hexagonal BTO in P6_3/mmc; HSE06; calculated E_g^dir: 3.310 eV; vs lab value: BaTiO3 (P4mm): smallest direct gap 3.05 eV (298 K, optical absorption)
zinc selenide (ZnSe), sheet; HSE06; calculated bandgap energy: 0.92 eV
CdO7Zn6 in C2/m; PBE; atomic volume: 10.7 A^3/atom
chalcopyrite silver aluminium selenide; PBEsol; density: 5.044 g/cm^3; average distance from each atom to its closest neighbor: 2.456 Å; a-axis lattice constant: 5.909 Å; unit cell dimension c: 11.04 Å; mean bond length between the Se site and its 4 nearest neighbours: 2.508 Å; vs lab value: density 5.07 g/cm³ (chalcopyrite, X-ray), a = 5.968, c = 10.77 Å (chalcopyrite, 298 K)
Ag4S2Se2Sn in P-42_1m; LDA; enthalpy of formation: -0.04 eV per atom
AlCoTiW in Pmmm; r²SCAN; calculated bandgap energy: 0.00 eV
BiCa2O6Ta in P4/mmm; PBEsol; DOS near E_F (about ±0.2 eV): 0.113 states/eV per atom
ordered Hf0.5Zr0.5N in P-3m1; PBE; DOS near E_F (about ±0.4 eV): 0.253 states/eV per atom
AsBiLi2S6Sn in P3; SCAN (remark: doubtful: it includes the strain energy of another functional's geometry); enthalpy of formation: -0.62 eV per atom
ordered Ga0.125Al0.875As in C2/m, uniaxially strained by -0.75% along [100]; PBEsol; atomic volume: 18.1 A^3/atom
MoS2Se2W in P3m1, +4.5% isotropic strain within the (0001) plane; PBE0@PBE; calculated bandgap energy: 1.41 eV; vs lab value: MoS2Se2W (alloy, P63/mmc): optical gap 1.74 eV (nanostructure, UV-Vis absorbance)
ordered Hf0.4Ti0.6N in R-3m, under biaxial strain of +2% in the (0001) plane, other dimensions fixed; r²SCAN; DOS near E_F (about ±0.2 eV): 0.407 states/eV per atom
ordered Zr0.5Ti0.5O2 in Pmma, uniaxially strained by +1.5% along [010]; PBEsol; calculated bandgap energy: 1.99 eV; vs lab value: unstrained Zr0.5Ti0.5O2 (alloy, Pbcn): band gap 3.65 eV (diffuse reflectance at room temperature)
rock-salt calcium selenide, uniaxially strained by -1.2% along [111]; LDA; strain energy per atom: 0.854 meV/atom; uniaxial stress (tension positive): -0.922 GPa
FeLiS2 in C2/m; PBEsol (remark: not the ground state; doubtful); DOS near E_F (about ±0.4 eV): 0.736 states/eV per atom
ordered Hf0.5Ti0.5O2 in I-4m2, at a pressure of 20 GPa; MS2; calculated bandgap energy: 2.66 eV; vs lab value: Hf0.5Ti0.5O2 (orthorhombic, Pbcn): optical gap 3.42 eV (film, annealed, indirect allowed transition, XPS Hf:Ti 0.38:0.62, optical absorption)